DFT results

## Ag2CaGeS4 (space group I222)
DFT-r2SCAN results
density: 4.330 g/cm³
mean distance to the nearest neighbour: 2.377 Å
lattice constant a: 6.845 Å
lattice constant b: 7.149 Å
lattice constant c: 7.158 Å
mean distance from the Ca site to its 8 nearest neighbours: 3.156 Å

## ScIr3C (space group Pm-3m)
DFT-r2SCAN results
density: 15.05 g/cm³
mean distance to the nearest neighbour: 2.231 Å
lattice constant a: 4.120 Å
mean distance from the Ir site to its 2 nearest neighbours: 2.060 Å
observed: a = 3.994 Å (filled Cu3Au type, slightly carbon-deficient ScIr3C1-x, in equilibrium with ScIr2 and C)

## TiSi4C5 (space group I-4)
DFT-r2SCAN results
density: 3.363 g/cm³
mean distance to the nearest neighbour: 1.902 Å
lattice constant a: 6.996 Å
lattice constant c: 4.445 Å
mean distance from the Ti site to its 4 nearest neighbours: 2.031 Å

## CuNO3 (space group R-3c)
DFT-PBEsol results
density: 4.269 g/cm³
mean distance to the nearest neighbour: 1.449 Å
lattice constant a: 4.664 Å
lattice constant c: 15.55 Å
mean distance from the Cu site to its 6 nearest neighbours: 2.147 Å

## Ti5WC3N3 (space group P4mm)
DFT-r2SCAN results
density: 7.039 g/cm³
mean distance to the nearest neighbour: 2.121 Å
lattice constant a: 3.025 Å
lattice constant c: 12.92 Å
mean distance from the W site to its 6 nearest neighbours: 2.153 Å

## ScNb2Si (space group P4/mmm)
DFT-r2SCAN results
density: 6.164 g/cm³
mean distance to the nearest neighbour: 2.790 Å
lattice constant a: 3.946 Å
lattice constant c: 4.478 Å
mean distance from the Si site to its 12 nearest neighbours: 2.920 Å

## HfY2As3 (space group P-3m1)
DFT-r2SCAN results
density: 7.075 g/cm³
mean distance to the nearest neighbour: 2.807 Å
lattice constant a: 3.997 Å
lattice constant c: 9.855 Å
mean distance from the As site to its 6 nearest neighbours: 2.834 Å

## CuPdCd2P2 (space group P-6m2)
DFT-PBEsol results
density: 7.390 g/cm³
mean distance to the nearest neighbour: 2.515 Å
lattice constant a: 3.967 Å
lattice constant c: 7.531 Å
mean distance from the Cd site to its 12 nearest neighbours: 2.965 Å

## NaGeH3 (space group P21/m)
DFT-r2SCAN results
density: 2.366 g/cm³
mean distance to the nearest neighbour: 1.768 Å
lattice constant a: 4.486 Å
lattice constant b: 4.975 Å
lattice constant c: 6.223 Å
β of the conventional cell: 94.69 °

## GaBiCl6 (space group P312)
HSE06+D3 results
density: 3.555 g/cm³
mean distance to the nearest neighbour: 2.422 Å
lattice constant a: 6.571 Å
lattice constant c: 6.138 Å
mean distance from the Ga site to its 6 nearest neighbours: 2.381 Å

## SrNa2AsF (space group P4/mmm)
DFT-HSE06 results
density: 3.561 g/cm³
mean distance to the nearest neighbour: 2.527 Å
lattice constant a: 4.576 Å
lattice constant c: 5.067 Å
mean distance from the As site to its 12 nearest neighbours: 3.354 Å

## HgPb3STe3 (space group Pm)
DFT-HSE06 results
density: 6.731 g/cm³
mean distance to the nearest neighbour: 2.861 Å
lattice constant a: 6.631 Å
lattice constant b: 4.739 Å
lattice constant c: 9.711 Å
β of the conventional cell: 90.52 °

## GaAl3SrBaO8 (space group P3)
DFT-r2SCAN results
density: 4.325 g/cm³
mean distance to the nearest neighbour: 1.901 Å
lattice constant a: 5.297 Å
lattice constant c: 7.957 Å
mean distance from Al to its 4 nearest neighbours: 1.760 Å
mean distance from Ga to its 4 nearest neighbours: 1.836 Å

## KLu2NbO6 (space group R3)
DFT-r2SCAN results
density: 6.833 g/cm³
mean distance to the nearest neighbour: 2.094 Å
lattice constant a: 5.655 Å
lattice constant c: 15.21 Å
mean distance from the K site to its 3 nearest neighbours: 2.541 Å

## Al3In2As4Sb (space group R3m)
DFT-r2SCAN results
density: 4.612 g/cm³
mean distance to the nearest neighbour: 2.534 Å
lattice constant a: 4.205 Å
lattice constant c: 51.62 Å
mean distance from the As site to its 4 nearest neighbours: 2.566 Å

## Ni3CuLa6 (space group Amm2)
DFT-r2SCAN results
density: 6.786 g/cm³
mean distance to the nearest neighbour: 2.966 Å
lattice constant a: 5.043 Å
lattice constant b: 5.087 Å
lattice constant c: 20.47 Å
mean distance from Cu to its 8 nearest neighbours: 3.089 Å

## layered hexagonal MoMgN2
DFT-r2SCAN results
density: 6.382 g/cm³
mean distance to the nearest neighbour: 2.126 Å
lattice constant a: 2.909 Å
lattice constant c: 10.53 Å
mean distance from the Mg site to its 6 nearest neighbours: 2.150 Å
observed: a = 2.924 Å (powder XRD)

## NaSrBa2 (space group Pmmm)
DFT-PBEsol results
density: 3.084 g/cm³
mean distance to the nearest neighbour: 4.060 Å
lattice constant a: 4.707 Å
lattice constant b: 6.616 Å
lattice constant c: 6.660 Å
mean distance from the Na site to its 8 nearest neighbours: 4.069 Å

## Ga4Mo2Ti3Hf3 (space group C2/m)
DFT-r2SCAN results
density: 9.397 g/cm³
mean distance to the nearest neighbour: 2.750 Å
lattice constant a: 8.807 Å
lattice constant b: 6.938 Å
lattice constant c: 6.993 Å
β of the conventional cell: 108.0 °

## RaNa2SiS4 (space group I-42m)
DFT-r2SCAN results
density: 3.494 g/cm³
mean distance to the nearest neighbour: 2.442 Å
lattice constant a: 7.076 Å
lattice constant c: 8.130 Å
mean distance from the Na site to its 4 nearest neighbours: 2.737 Å

## ScW5 (space group Cmmm)
DFT-r2SCAN results
density: 16.27 g/cm³
mean distance to the nearest neighbour: 2.726 Å
lattice constant a: 4.487 Å
lattice constant b: 9.684 Å
lattice constant c: 4.528 Å
mean distance from the W site to its first shell of neighbours: 2.902 Å

## NbCsF3 (space group Pm-3m)
DFT-r2SCAN results
density: 5.605 g/cm³
mean distance to the nearest neighbour: 2.369 Å
lattice constant a: 4.376 Å
mean distance from the Nb site to its 6 nearest neighbours: 2.188 Å

## Ta2Al (space group Cmcm)
DFT-r2SCAN results
density: 12.52 g/cm³
mean distance to the nearest neighbour: 2.829 Å
lattice constant a: 4.026 Å
lattice constant b: 12.90 Å
lattice constant c: 3.973 Å
mean distance from the Ta site to its first shell of neighbours: 2.985 Å
observed: Ta2Al (P42/mnm): density = 12.774 g/cm³ (X-ray)

## Al2PBi (space group Pmc21)
DFT-r2SCAN results
density: 4.753 g/cm³
mean distance to the nearest neighbour: 2.474 Å
lattice constant a: 4.151 Å
lattice constant b: 7.230 Å
lattice constant c: 6.845 Å
mean distance from the Bi site to its 4 nearest neighbours: 2.712 Å